{"compound": "Bi5SbSe6", "space_group": "P3m1", "system": "[1-100]–[0001] shear strain: +4.5%", "method": "GFN1-xTB (tight binding)", "energy relative to the unstrained cell [meV/atom]": 4.279, "shear stress [GPa]": 1.325}
{"compound": "WMoO6", "system": "sheet, uniaxial strain εxx = -2.4%, x ∥ shortest lattice vector", "method": "DFT-r2SCAN", "remark": "doubtful", "electron affinity [eV]": 6.85}
{"compound": "SbGa7PAs7", "space_group": "Cm", "method": "DFT-r2SCAN", "computed band gap [eV]": 0.21}
{"compound": "Mn2SiTeO7", "space_group": "Cm", "method": "DFT-PBEsol", "volume [Å³ per atom]": 11.8}
{"compound": "KCuH3", "space_group": "I4/mcm", "system": "+2.4% axial strain along [110] at fixed cross-section", "method": "PET-OMat-S+D3(BJ) (machine-learned potential)", "lowest optical phonon at the zone centre (negative if imaginary) [cm⁻¹]": 102.7}
{"compound": "RuNiGeSi", "space_group": "P4mm", "method": "DFT-PBE", "formation energy [eV per atom]": -0.29}
{"compound": "MnCoPd3Ni3", "space_group": "P-4m2", "system": "-2% equibiaxial strain in (001)", "method": "DFT-PBE", "strain normal to the (001) plane [%]": 2.312}
{"compound": "L11 PtPd", "method": "EAM (force field)", "volume [Å³ per atom]": 14.7}
{"compound": "WPI", "system": "sheet", "method": "DFT-PBE", "lowest optical phonon at the zone centre (negative if imaginary) [cm⁻¹]": 81.83}
{"compound": "In5NP3As", "space_group": "Imm2", "method": "PBE0", "computed band gap [eV]": 1.10}
{"compound": "MgCu5O6", "space_group": "P3m1", "method": "DFT-r2SCAN", "magnetic moment [μB per atom]": 0.41}
{"compound": "GeSiO4", "space_group": "I-4", "system": "+0.75% equibiaxial strain in (001)", "method": "DFT-PBE", "lattice constant a [Å]": 5.085, "lattice constant c [Å]": 7.466, "density [g/cm³]": 2.833, "mean distance to the nearest neighbour [Å]": 1.657, "shortest distance from Ge to its first shell of neighbours [Å]": 1.755, "longest distance from Ge to its first shell of neighbours [Å]": 1.755}
{"compound": "α-cristobalite SiO2", "space_group": "P41212", "system": "+1% uniaxial strain along [110]", "method": "HSE06@PBE", "computed smallest direct gap [eV]": 7.300, "experimental value": "unstrained SiO2 (P42/mnm): optical gap 8.75 eV (single crystal, 290 K, optical absorption threshold)"}
{"compound": "MnVBi2Br2", "space_group": "Pm", "method": "DFT-PBEsol", "remark": "not the ground state", "mean distance from the Bi site to its 3 nearest neighbours [Å]": 2.842}
{"compound": "GaN", "space_group": "P-6m2", "method": "DFT (LDA)", "density of states within about 0.2 eV of the Fermi level [states/eV per atom]": 0.288, "mean Fermi velocity [10⁵ m/s]": 5.022}
{"compound": "Fe2GeO", "space_group": "Cmmm", "method": "DFT-PBEsol", "magnetic moment [μB per atom]": 1.23}